Simulation summary

Q: What does r²SCAN give for the Au6PtBa12 (10-11) surface (R-3)?
A: The surface energy is 0.4 J/m^2.

Task: estimate the r²SCAN result for the (10-1) surface of Sc3SiTe2 (C2/m).
Answer: vacuum work function 3.7 eV

Q: What does HSE give for HgMg2Se3 (P-4m2)?
A: The calculated smallest valence-to-conduction band separation at the same k-point is 1.53 eV.

Q: What does r²SCAN give for Al2Sc (Cmmm) (elements: metals)?
A: The lowest E_f (antisite pair) is 1.61 eV.

Task: estimate the the study of a defect (r2SCAN, along one configuration coordinate) result for antimony replacing titanium in TiHf3O8 (I-42m).
Answer: FWHM of the defect emission band at room temperature 0.68 eV and defect Huang-Rhys factor S 18.0

Q: What does revTPSS give for Hf2ScN3 (P-3m1)?
A: The mass density is 10.70 g/cc and the D(EF) is 0.25 per eV per atom.

Task: estimate the r²SCAN result for the Th6Mn23-type Fe23Y6 (100) surface (remark: on the Fe side of (100), C next to Fe, H to Fe and Y).
Answer: DFT-r2SCAN reaction barrier for CH4 dissociation from the adsorbed molecular precursor 1.12 eV, activation barrier Ea for dissociative adsorption of CH4(g) calculated with the r2SCAN functional 0.899 eV and transition-state (TS) energy for CH4 splitting at the r2SCAN level 0.90 eV

Task: estimate the r²SCAN result for NiLuP (P6_3/mmc).
Answer: formation enthalpy -1.3 eV atom⁻¹

Task: estimate the r²SCAN result for the (110) surface plane of Pb2MgWO6 (PMW) (Fm-3m) (remark: about 1.1 eV less on a face of like energy; the crystal distorts in a learned potential).
Answer: CBM depth below vacuum (semi-local functional) 3.75 eV and semilocal ionization energy 6.61 eV

Measurements on Rh (Fm-3m) find a density of 12.39 g/cm³ (fcc, 293 K) and a cohesive energy of 138 kcal/mol (heat of atomization).
Task: estimate the r2SCAN+rVV10 result for Rh (Fm-3m).
Answer: mass density 12.58 g/cc, atomisation energy per atom 5.82 eV atom⁻¹ and D(EF) 1.221 per eV per atom

Measurements on Cu3SbS4 (I-42m) find a formation enthalpy of -248 kJ/mol, or -0.321 eV/atom (powder, 298 K, EMF).
Q: What does r²SCAN give for Cu3SbS4 (P-43m)?
A: The formation enthalpy is -0.3 eV atom⁻¹.

Q: What does RPBE give for the (210) surface of ZrGe (Pnma) (remark: on (210), O next to Zr, H to Ge and Zr)?
A: The activation barrier Ea for dissociating gaseous H2O on the surface, calculated with the RPBE functional is 0.13 eV, the activation barrier Ea for H2O(ads) dissociation calculated with the RPBE functional is 0.69 eV, the transition-state energy ETS for dissociative adsorption of H2O with the RPBE functional is 0.13 eV and the dissociative chemisorption energy of H2O with fragments on neighbouring sites at the RPBE level is -0.36 eV.

Q: What does HSE give for Zn2CdMgSe4 (I-42m)?
A: The calculated smallest valence-to-conduction band separation at the same k-point is 2.35 eV, the mass density is 4.78 g/cc and the formation energy ΔEcp relative to the most competing phases is 15 meV per atom.

Task: estimate the r2SCAN+rVV10 result for Ga16In15AuSb32 (I-4m2).
Answer: cell volume per atom 31 Å^3/atom

Task: estimate the RPA, on RPBE's structures result for the PdSbTe (100) surface (P2_13).
Answer: E_ads^RPA(CO) -0.17 eV

Task: estimate the r²SCAN result for OsRe2Ti3Si3 (Amm2).
Answer: rigidity modulus 139 GPa and elastic modulus (E) 349 GPa

Task: estimate the BEEF-vdW, on RPBE's structures result for the (100) surface of Pt5Ge2 (C2/c).
Answer: adsorption energy ΔE_ads of CO calculated with the BEEF-vdW functional -1.00 eV

Q: What does r²SCAN give for Zn3AuLa (Cmcm)?
A: The formation enthalpy is -0.5 eV atom⁻¹.

Task: estimate the r²SCAN result for TaThN3 (Pnma).
Answer: bulk elastic modulus 257 GPa

Q: What does r2SCAN+rVV10 give for Ba2GeSe4 (Ama2)?
A: The bulk elastic modulus is 30 GPa.

Task: estimate the HSE result for Sn2Al2Ca2O9 (Pbcn).
Answer: calculated bandgap energy 4.8 eV

Task: estimate the r2SCAN, against HSE06's band edges result for zinc replacing germanium in Ca2Ge7O16 (P-4b2).
Answer: depth of the donor charge transition level from the CBM 4.41 eV and deepest defect level measured from the nearest band edge 2.46 eV

Task: estimate the r2SCAN+rVV10 result for TiMg2N2 (P-3m1).
Answer: formation enthalpy -1.2 eV atom⁻¹

Q: What does r²SCAN give for SrAg2O2 (I41/amd) (no spin)?
A: The calculated smallest valence-to-conduction band separation at the same k-point is 1.79 eV.

Task: estimate the r²SCAN result for Nb3CP (Cmcm).
Answer: net magnetization 0.0 μB/atom

Task: estimate the optB86b-vdW result for Y3C (C2/m).
Answer: calculated bandgap energy 0.0 eV

Task: estimate the r²SCAN result for Ag4MgSc3 (P4/mmm).
Answer: bulk elastic modulus 82 GPa

Task: estimate the r2SCAN+rVV10 result for Ag2SiSe2S (Cmc21).
Answer: formation enthalpy -0.3 eV atom⁻¹

Task: estimate the r²SCAN result for the Nb6SrO16 (011) surface (Amm2) (remark: may be polar).
Answer: surface energy 0.9 J/m^2

Q: What does r²SCAN give for Nb8SnTi3Zn4Pb16O48 (Cm)?
A: The cell volume per atom is 14 Å^3/atom.

Task: estimate the LDA result for Zr3Ge (P4_2/n).
Answer: rigidity modulus 56 GPa and elastic modulus (E) 147 GPa

Q: What does TASK give for Ba3GeO5 (I4/mcm)?
A: The calculated bandgap energy is 4.8 eV.